Calculated properties

We ran PET-OMat-S (machine-learned potential) on Ag5AuIn2 (space group C222) (-1.6% uniaxial strain along [010]) and found that its cell volume per atom is 19.0 Å^3/atom.

We ran PBE+U on SrLaMn4O7 (space group P2_1) and found that its lattice parameter a is 6.407 Å, its b lattice parameter is 9.338 Å, its lattice parameter c is 6.541 Å and its angle β between the conventional lattice vectors a and c is 90.50 degrees.

When Fe3Co3Pb2C2 (space group Pmmm) (+1.5% equibiaxial strain in (100)) is calculated with PBEsol, the cell volume per atom is 11.7 Å^3/atom.

When BiLiOS (space group P4/nmm) is calculated with PBE+D3(BJ), the heat of formation is -1.25 eV/atom.

We ran PBEsol on YInN2 (space group R-3m) and found that its cell volume per atom is 13.6 Å^3/atom.

We ran WC on ScAg2Mg (space group Fm-3m) and found that its heat of formation is -0.32 eV/atom.

When chalcopyrite copper indium telluride (+2.25% equibiaxial strain in (110)) is calculated with PET-MAD-S 1.6 (machine-learned potential), the cell volume per atom is 31.1 Å^3/atom. Measurements on unstrained CuInTe2 (I-42d) find a volume of 29.33 Å³/atom (diffraction).

We ran r²SCAN+D3(BJ) on indium monotelluride (InTe) (space group R3m) and found that its calculated energy band gap is 0.53 eV. In the lab, InTe (tetragonal TlSe-type, I4/mcm) shows a band gap of 0.4 eV (77 K, scanning tunnelling spectroscopy).

When InSbSe2Te (space group R3m) is calculated with PBE+D3(BJ) (remark: without LO-TO splitting), the highest optical phonon frequency at Γ is 189 cm⁻¹.

We ran rSCAN on Al4PAs2Sb (space group Pmm2) (+1.6% uniaxial strain along [100]) and found that its cell volume per atom is 23.9 Å^3/atom.

When a 2D slab of Mo3S5Se is calculated with PBEsol, the average nearest-neighbor distance is 2.403 Å, the distance between the outermost atomic planes is 3.292 Å, the lattice parameter a is 3.161 Å, the b lattice parameter is 16.41 Å and the mean distance between the molybdenum site and the 6 closest atoms is 2.412 Å.

When Sn2GePb (space group P-4m2) is calculated with PBEsol, the C33 is 59.78 GPa, the C44 is 25.44 GPa, the Voigt-Reuss-Hill Poisson ratio ν_VRH is 0.302, the v_L (polycrystal) is 3.226 km s⁻¹, the S-wave velocity of the polycrystalline material is 1.718 km s⁻¹ and the θ_D from elastic constants is 178.0 K.

We ran LDA on TaCo3 (space group Pm-3m) (constrained to the TaRu3 lattice) and found that its net magnetic moment μ is 0.41 μB/atom.

When FePtNi (space group P3m1) (+3% equibiaxial strain in (0001)) is calculated with SevenNet-l3i5 (machine-learned potential), the cell volume per atom is 13.1 Å^3/atom.

We ran GW (G₀W₀@PBE) on 1T-hafnium disulphide (space group P-3m1) (+1.5% equibiaxial strain in (0001)) and found that its calculated energy band gap is 1.93 eV. As measured, HfS2 (P-3m1) has a band gap of 1.96 eV (n-type).

When InSnTe2 (space group P4/mmm) (+1% equibiaxial strain in (001)) is calculated with MACE-MPA-0 (machine-learned potential) (remark: without LO-TO splitting), the highest optical phonon frequency at Γ is 82 cm⁻¹.

When antiperovskite Co3InN (uniaxial strain ε = -1% along [111]) is calculated with PBE, the net magnetic moment μ is 0.57 μB/atom.

When SnSi3 (space group P3m1) (+3.6% uniaxial strain along [1-100], other dimensions held) is calculated with HSE06, the calculated energy band gap is 0.29 eV.

We ran PBEsol on TiNb2TaC4 (space group P2/m) (uniaxial strain ε = +1.2% along [010]) and found that its density of states within about 0.2 eV of the Fermi energy is 0.346 states/eV per atom, its strain energy per atom is 2.416 meV per atom and its longitudinal stress in uniaxial tension (+) or compression (−) is 5.910 GPa.

When Sr2MgWO6 (space group I4/m) (+0.5% uniaxial strain along [001]) is calculated with LDA, the mean lateral strain ε_lat is -0.151 %.

When BiInSb2Te6 (space group R3m) (at 2 GPa) is calculated with LDA, the density of states at the Fermi level is 0.035 states/eV per atom.

When Hf3InN4 (space group Pm-3m) is calculated with PET-OMat-S (machine-learned potential), the heat of formation is -1.17 eV/atom.

When TiMoS2Se2 (space group P3m1) (uniaxial strain ε = -1.5% along [1-100]) is calculated with GFN1-xTB (tight binding) (remark: doubtful: it relaxed to a cell whose proportions differ from the given one's by over 8%), the cell volume per atom is 18.4 Å^3/atom.

We ran r2SCAN on GeC5 (space group P3m1) (+2.4% biaxial strain in the (0001) plane) and found that its electron effective mass is 0.42 m_0.

We ran rigid-ion Morse (force field) on titania (TiO2) (space group P4_2/nmc) (constrained to the ZrO2 lattice) and found that its C11 is 273.2 GPa, its C12 is 172.4 GPa, its C13 is 27.99 GPa, its C33 is 344.4 GPa and its C44 is -90.83 GPa.

When W3Ag (space group Pm-3m) is calculated with PBEsol, the density of states within about 0.2 eV of the Fermi energy is 0.539 states/eV per atom and the average electron speed at the Fermi level is 6.377 10⁵ m/s.

We ran PBEsol on Li2TaNbO6 (space group R-3) (+1% uniaxial strain along [1-100]) and found that its strain energy per atom is 0.630 meV per atom and its longitudinal stress in uniaxial tension (+) or compression (−) is 2.170 GPa.

We ran PET-OMat-S (machine-learned potential) on chromium niobate (CrNbO4) (space group I4_1md) and found that its cell volume per atom is 11.4 Å^3/atom.

When PtAg3 (space group Pm-3m) is calculated with PET-OMat-S (machine-learned potential), the cell volume per atom is 17.0 Å^3/atom.

When yttrium(III) oxide (Y2O3) (space group R-3c) (-1.5% equibiaxial strain in (0001)) is calculated with PBE, the electron effective mass is 0.48 m_0.

We ran PBE+D3(BJ) on magnesium metagermanate (MgGeO3) (space group P4mm) (P = 1 GPa) and found that its ΔV/V_0 is -0.929 %.

When NiAgAl3 (space group P3m1) is calculated with SevenNet-l3i5 (machine-learned potential), the C44 is 33.83 GPa.